- IrRhNi₂Al₄ (R3̄m, No. 166): DFT (PBEsol) K0 197 GPa
- RuFeRhGa (F-43m): r2SCAN meta-GGA K0 229 GPa
- Hf₃TiV₂Ta₄C₁₀ (Pm, No. 6): MACE-MPA-0 (machine-learned potential) K0 308 GPa
- RhNi3 (Pmmn): DFT (PBEsol) K0 238 GPa
- H4NCl (P-43m): vdW-DF3-opt2 K0 28 GPa [measured: H4NCl (solid, Pm-3m): bulk modulus = 19.1 GPa (single crystal, 298 K, from single-crystal elastic constants, cubic)]
- ZrTi3Pd12 (P-3m1): EAM (force field) K0 142 GPa
- PtNiSb₄ (P2/m, No. 10): DFT (PBEsol) K0 107 GPa
- CaMgGa₃ (I4̄m2, No. 119): MACE-MPA-0 (machine-learned potential) K0 42 GPa
- Rb₄TeSSe₄ (Cm, No. 8): r2SCAN meta-GGA K0 15 GPa
- Ta2TiCr3P3 (Amm2): PET-OMat-S (machine-learned potential) K0 233 GPa
- Sc2MoGa5 (I4mm): DFT (PBEsol) K0 113 GPa
- CuSnSb (P3m1): r2SCAN meta-GGA K0 28 GPa
- scandium vanadate (P2/c, No. 13): DFT (PBEsol) K0 161 GPa [measured: ScVO4 (zircon, I41/amd): bulk modulus = 178 GPa (300 K, high-pressure powder XRD)]
- Hf₅BN₄ (I4/m, No. 87): PET-MAD-S 1.6 (machine-learned potential) K0 214 GPa
- BaCaY4O8 (F-43m): DFT (PBEsol) K0 115 GPa
- BaCaCu₂Si₂ (P3̄m1, No. 164): SevenNet-l3i5 (machine-learned potential) K0 62 GPa